Hf4Co2In5 [No. 10] was studied in r2SCAN, where its N(EF) with SOC equals 0.28 per eV per atom.

C11H15NO3 [No. 2] was studied in r2SCAN+rVV10, where its atomic volume equals 8.3 Å^3/atom.

Within r2SCAN, Rh5In4Sn [No. 123] is found to have an ε2^inter(3 eV) of 10 and an ε2^inter(5 eV) of 8.1.

Ra4Au3 [No. 12] was studied in r2SCAN, where its ε2^inter(0.5 eV) equals 34, its ε2^inter(0.75 eV) equals 28, its ε2^inter(1 eV) equals 22, its ε2^inter(1.25 eV) equals 19, its ε2^inter(1.5 eV) equals 21 and its ε2^inter(2 eV) equals 9.0.

Within r2SCAN, Ag4TeSe5 [I4/m] is found to have a color coordinate L* of 81, a CIELAB a* of -2, a b* coordinate in CIELAB colour space of 6 and a chroma C* of 6.

Within r2SCAN, ScOs2 [No. 194] (remark: metallic, and in good metals electrons carry most of the heat) is found to have an electronic contribution to the thermal conductivity at 300 K (Wiedemann–Franz law) of 12 W/(m K), a bulk/shear modulus ratio of 3.79, a longitudinal speed of sound of 4.88 km s⁻¹, a shear sound velocity of 2.16 km s⁻¹, a Debye velocity of 2.44 km s⁻¹, a θ_Debye of 285 K and a κ_min of 0.79 W/(m K). Experiment gives it a Debye temperature of 319 K (hexagonal Laves C14, MgZn2-type, calorimetric, low-temperature heat capacity).

AgZn2 [No. 8] was studied in r2SCAN, where its ε2^inter(3 eV) equals 12 and its ε2^inter(5 eV) equals 2.9.

Within r2SCAN, CrFe3Al2 [No. 65] is found to have a ΔEf of -0.05 eV/atom.